DFT results

AlSb, (110) slab, 17.4 Å thick layer by HSE06 hybrid DFT → ionization potential (IP) 5.26 eV [measured: ionisation energy = 5.22 eV ((110) face)]